Zn3Cd2S5 in No. 8, neutral vacancy on the S sublattice (site 2 of 5), 30 atoms per supercell by r2SCAN -> computed largest eigenvalue gap in the neighborhood of the Fermi level 2.129 eV, computed energy gap between occupied and unoccupied states 2.129 eV
rhombohedral lanthanum aluminium oxide in No. 167, Re incorporated on the Al sublattice, substituted fraction x = 1/8 by DD-r²SCANH (remark: doubtful) -> computed largest eigenvalue gap in the neighborhood of the Fermi level 2.935 eV [expt.: undoped LaAlO3 (perovskite, R-3c): band gap = 5.6 eV]
GaInScN3 in No. 8, neutral Sc on the Ga site (site 1 of 2), 36 atoms per supercell by B1WC -> computed largest eigenvalue gap in the neighborhood of the Fermi level 2.547 eV, computed energy gap between occupied and unoccupied states 2.547 eV
BaSrGa4O8 in Imm2, Sn substituting for Ga, 1 in 8 by PBEsol -> computed largest eigenvalue gap in the neighborhood of the Fermi level 2.007 eV, computed energy gap between occupied and unoccupied states 0.000 eV
H2HgNCl in Pmma, neutral N interstitial, 40-atom cell by HSE06+D3(BJ) (remark: doubtful) -> computed largest eigenvalue gap in the neighborhood of the Fermi level 2.509 eV
magnesium disulfate (MgS2O7) in No. 2, Sb incorporated on the Mg sublattice (site 1 of 2), 16.7% Sb doping by N12-SX -> computed largest eigenvalue gap in the neighborhood of the Fermi level 3.228 eV, computed energy gap between occupied and unoccupied states 2.261 eV, total spin moment per cell 1 μ_B, largest single-site spin moment (m_max) 0.671 μ_B
K2HN3C3O3 in No. 63 by LDA -> computed largest eigenvalue gap in the neighborhood of the Fermi level 4.097 eV, computed energy gap between occupied and unoccupied states 4.097 eV [expt.: optical gap = 4.94 eV (UV absorption cut-off edge)]
orthorhombic MgGeN2 in Pna21, Be substituting for Ge, 1 in 8 by r²SCAN50 (remark: doubtful) -> computed largest eigenvalue gap in the neighborhood of the Fermi level 3.777 eV [expt.: MgGeN2 (Pna21): band gap = 4.28 eV (film, optical transmittance)]
BeLi2SiTe4 in No. 82, Mg incorporated on the Be sublattice, substituted fraction x = 1/4 by DSH -> computed largest eigenvalue gap in the neighborhood of the Fermi level 2.527 eV, computed energy gap between occupied and unoccupied states 2.527 eV
ZnHgS2 in No. 6, neutral vacancy on the S sublattice (site 5 of 6), 24 atoms per supercell by HSE06 -> computed largest eigenvalue gap in the neighborhood of the Fermi level 1.360 eV, computed energy gap between occupied and unoccupied states 1.360 eV
Zn2Sn3CdO6 in No. 6, neutral vacancy on the Sn sublattice (site 1 of 3), 24 atoms per supercell by HSE06+D3 -> computed largest eigenvalue gap in the neighborhood of the Fermi level 1.195 eV, computed energy gap between occupied and unoccupied states 1.195 eV
AgSe2NbO7 in No. 63, Bi incorporated on the Se sublattice, substituted fraction x = 1/8 by DD-RSH-CAM (remark: doubtful) -> computed largest eigenvalue gap in the neighborhood of the Fermi level 2.084 eV [expt.: undoped AgSe2NbO7 (Cmcm): band gap = 3.12 eV (powder, 295 K, diffuse reflectance)]
Sn2Pb2SSe3 in No. 166, neutral S on the Se site (next to 3 Pb and 3 Sn), 32 atoms per supercell by B3LYP (remark: doubtful: the cells may differ in a second way, such as a distortion that only some of them made, so their differences needn't come from the stated change) -> computed largest eigenvalue gap in the neighborhood of the Fermi level 0.772 eV, computed energy gap between occupied and unoccupied states 0.772 eV
Sc4C3 in No. 220, Bi incorporated on the Sc sublattice, substituted fraction x = 1/16 by PBE0 -> computed largest eigenvalue gap in the neighborhood of the Fermi level 1.905 eV, computed energy gap between occupied and unoccupied states 1.905 eV
ScBa2SbO6 in No. 225 by r²SCAN+D3(BJ)-ATM -> computed largest eigenvalue gap in the neighborhood of the Fermi level 4.259 eV, computed energy gap between occupied and unoccupied states 4.259 eV [expt.: band gap = 4.2 eV (powder, diffuse reflectance)]
strontium tungsten oxide (SrWO4) in No. 15, Rh incorporated on the W sublattice, substituted fraction x = 1/4 by PBE0-1/3 (remark: doubtful) -> computed largest eigenvalue gap in the neighborhood of the Fermi level 3.282 eV
Ga2AlB3As6 in Cm by HSE06 -> computed largest eigenvalue gap in the neighborhood of the Fermi level 1.084 eV, computed energy gap between occupied and unoccupied states 1.084 eV
NbTlNa2O4 in No. 121, neutral Ne interstitial, 32 atoms per supercell by B3LYP -> computed largest eigenvalue gap in the neighborhood of the Fermi level 4.875 eV, computed energy gap between occupied and unoccupied states 4.875 eV
SiN2 in Pa-3 by LDA -> computed largest eigenvalue gap in the neighborhood of the Fermi level 5.174 eV, computed energy gap between occupied and unoccupied states 5.174 eV
Ba2HgPSb in P-1, neutral P vacancy, 30-atom cell by HSE06 -> computed largest eigenvalue gap in the neighborhood of the Fermi level 0.845 eV, computed energy gap between occupied and unoccupied states 0.000 eV
Sn4TiSe10, neutral vacancy on the Se sublattice (site 5 of 5) in a sheet, 30 atoms per supercell by HSE06 -> computed largest eigenvalue gap in the neighborhood of the Fermi level 0.283 eV, computed energy gap between occupied and unoccupied states 0.000 eV
Sn8GeSi7 in No. 81, In incorporated on the Sn sublattice (site 2 of 4), substituted fraction x = 1/16 by HSE06 -> computed largest eigenvalue gap in the neighborhood of the Fermi level 0.293 eV, computed energy gap between occupied and unoccupied states 0.000 eV
nickel tantalate (NiTa2O6) in No. 136, Cd incorporated on the Ta sublattice, substituted fraction x = 1/8 by HSE06 (remark: doubtful) -> computed largest eigenvalue gap in the neighborhood of the Fermi level 0.823 eV
β-divanadium pentoxide, Sc incorporated on the vanadium sublattice (4-fold site), substituted fraction x = 1/8 by rVV10 -> computed largest eigenvalue gap in the neighborhood of the Fermi level 0.566 eV, computed energy gap between occupied and unoccupied states 0.000 eV [expt.: undoped V2O5 (Pmmn): band gap = 2.1 eV]